DFT results

ScAs (space group Cmcm) by BEEF-vdW -> computed energy gap 0.00 eV [measured: ScAs (Fm-3m): band gap 0 eV (metallic, no gap)]
Ni2AuIn4, (10-11) film, ~7 Å thick, indexed on the ordered crystal's axes, outermost In replaced by Sn by SOGGA -> computed energy gap 0.00 eV